Calculated properties

cubic Nb$_3$Ir in Pm$\bar{3}$n, No. 223 by BEEF-vdW -> longitudinal elastic wave velocity 5.61 km/s, transverse sound velocity v$_t$ 3.02 km/s, Debye temp. 384 K [observed: Debye temperature 377 K (calorimetric, specific heat)]
hcp Zn in P6$_3$/mmc, No. 194 by PBE+D3 -> longitudinal elastic wave velocity 4.35 km/s, transverse sound velocity v$_t$ 2.44 km/s, Debye temp. 327 K [observed: longitudinal speed of sound 4.21 km/s (298 K), transverse speed of sound 2421 m/s (293 K, rolled), Debye temperature 234 K (hexagonal, mean value)]
FeSi2 in Cmce by optB88-vdW -> longitudinal elastic wave velocity 8.25 km/s, transverse sound velocity v$_t$ 4.97 km/s, Debye temp. 703 K [observed: Debye temperature 630 K (0 K, calorimetric, heat capacity)]
spinel HgCr$_2$Se$_4$ by vdW-DF2 -> longitudinal elastic wave velocity 3.72 km/s, transverse sound velocity v$_t$ 1.88 km/s, Debye temp. 212 K [observed: Debye temperature 540 K (spinel, high temperature range)]
gamma-Si$_3$N$_4$ by rev-vdW-DF2 -> longitudinal elastic wave velocity 12.6 km/s, transverse sound velocity v$_t$ 7.98 km/s, Debye temp. 1273 K [observed: longitudinal speed of sound 12.55 km/s (cubic spinel (gamma), ceramic, Brillouin scattering), transverse speed of sound 7.84 km/s (cubic spinel (gamma), ceramic, Brillouin scattering); Si3N4 (amorphous): Debye temperature 985 K]
YbB6 in Pm-3m by rev-vdW-DF2 -> longitudinal elastic wave velocity 6.83 km/s, transverse sound velocity v$_t$ 3.78 km/s, Debye temp. 529 K [observed: Debye temperature 274 K]
phenakite-type Li$_2$MoO$_4$ by PBE+U -> longitudinal elastic wave velocity 4.77 km/s, transverse sound velocity v$_t$ 2.49 km/s, Debye temp. 341 K
W in Im-3m by vdW-DF3-opt2 -> longitudinal elastic wave velocity 5.21 km/s, transverse sound velocity v$_t$ 2.83 km/s, Debye temp. 374 K [observed: longitudinal speed of sound 5183 m/s, or 5.183 km/s, transverse speed of sound 2887 m/s, or 2.887 km/s (293 K), Debye temperature 400 K (calorimetric, low-temperature limit)]
AuCu3-type YbIn$_3$ by RPBE -> longitudinal elastic wave velocity 2.85 km/s, transverse sound velocity v$_t$ 1.66 km/s, Debye temp. 183 K
hexagonal DyCuGe in P6$_3$mc, No. 186 by BEEF-vdW -> longitudinal elastic wave velocity 4.34 km/s, transverse sound velocity v$_t$ 2.55 km/s, Debye temp. 312 K
EuOs4Sb12 in Im-3 by BLYP -> longitudinal elastic wave velocity 3.84 km/s, transverse sound velocity v$_t$ 2.14 km/s, Debye temp. 238 K [observed: Debye temperature 304 K (filled skutterudite, single crystal, calorimetric, with separate Einstein mode)]
InP by revPBE+D3 -> longitudinal elastic wave velocity 4.73 km/s, transverse sound velocity v$_t$ 2.52 km/s, Debye temp. 283 K [observed: longitudinal speed of sound 5.13 km/s, transverse speed of sound 3.1 km/s, Debye temperature 321 K (zincblende, 300 K)]
Ir by r2SCAN+rVV10 -> longitudinal elastic wave velocity 5.64 km/s, transverse sound velocity v$_t$ 3.30 km/s, Debye temp. 450 K [observed: longitudinal speed of sound 5380 m/s (fcc, 293 K), transverse speed of sound 3050 m/s (fcc), Debye temperature 430 K (moderate-temperature value)]
hexagonal Os in P6$_3$/mmc, No. 194 by DFT (r2SCAN) -> longitudinal elastic wave velocity 5.97 km/s, transverse sound velocity v$_t$ 3.53 km/s, Debye temp. 482 K [observed: longitudinal speed of sound 5750 m/s (polycrystal, 293 K), transverse speed of sound 3340 m/s (hcp), Debye temperature 500 K (0 K)]
LiCa3OsO6 in R-3c by optB86b-vdW -> longitudinal elastic wave velocity 6.04 km/s, transverse sound velocity v$_t$ 3.40 km/s, Debye temp. 491 K
half-Heusler TiCoSb by vdW-DF3-opt2 -> longitudinal elastic wave velocity 5.77 km/s, transverse sound velocity v$_t$ 3.19 km/s, Debye temp. 414 K [observed: longitudinal speed of sound 5.691 km/s (half-Heusler, ceramic), transverse speed of sound 3.23 km/s (half-Heusler, ceramic), Debye temperature 417 K (half-Heusler, from elastic constants, sound velocity measurement)]
beta-GaS in P6$_3$/mmc, No. 194 by BEEF-vdW -> longitudinal elastic wave velocity 3.59 km/s, transverse sound velocity v$_t$ 2.02 km/s, Debye temp. 188 K [observed: Debye temperature 215 K (hexagonal)]
ferroelectric LiTaO$_3$ in R3c, No. 161 by PBE+D3 -> longitudinal elastic wave velocity 5.78 km/s, transverse sound velocity v$_t$ 3.44 km/s, Debye temp. 516 K [observed: longitudinal speed of sound 6.19 km/s, transverse speed of sound 3.514 km/s (trigonal, 298 K, Hill average of single-crystal elastic constants), Debye temperature 452 K (diffraction, tantalum-rich crystal, X-ray Debye-Waller factor)]
D019 Sc$_3$In by r2SCAN+D4 -> longitudinal elastic wave velocity 5.30 km/s, transverse sound velocity v$_t$ 3.11 km/s, Debye temp. 361 K [observed: Debye temperature 343 K (from elastic constants, sound velocity)]
RbBi2 in Fd-3m by DFT (LDA) -> longitudinal elastic wave velocity 2.55 km/s, transverse sound velocity v$_t$ 1.19 km/s, Debye temp. 123 K [observed: Debye temperature 127 K (single crystal, calorimetric, low-temperature specific heat)]
rock-salt PbS by revPBE+D3 -> longitudinal elastic wave velocity 3.61 km/s, transverse sound velocity v$_t$ 2.04 km/s, Debye temp. 218 K [observed: longitudinal speed of sound 3.75 km/s (298 K), transverse speed of sound 1900 m/s, or 1.9 km/s (300 K, ultrasonic pulse-echo), Debye temperature 227 K (200 K, calorimetric)]
hexagonal BaSn$_5$ in P6/mmm, No. 191 by BLYP -> longitudinal elastic wave velocity 2.54 km/s, transverse sound velocity v$_t$ 1.12 km/s, Debye temp. 108 K [observed: Debye temperature 182 K (roughly, from the low-temperature heat capacity, on a single crystal)]
rock-salt VO in Fm$\bar{3}$m, No. 225 by r2SCAN+D3 -> longitudinal elastic wave velocity 7.54 km/s, transverse sound velocity v$_t$ 4.19 km/s, Debye temp. 621 K [observed: Debye temperature 614 K]
cassiterite (SnO$_2$) by revPBE+D3 -> longitudinal elastic wave velocity 6.58 km/s, transverse sound velocity v$_t$ 3.52 km/s, Debye temp. 491 K [observed: longitudinal speed of sound 7.046 km/s (single crystal, Voigt-Reuss-Hill average of ultrasonic elastic constants), transverse speed of sound 3.75 km/s (rutile, polycrystal), Debye temperature 570 K]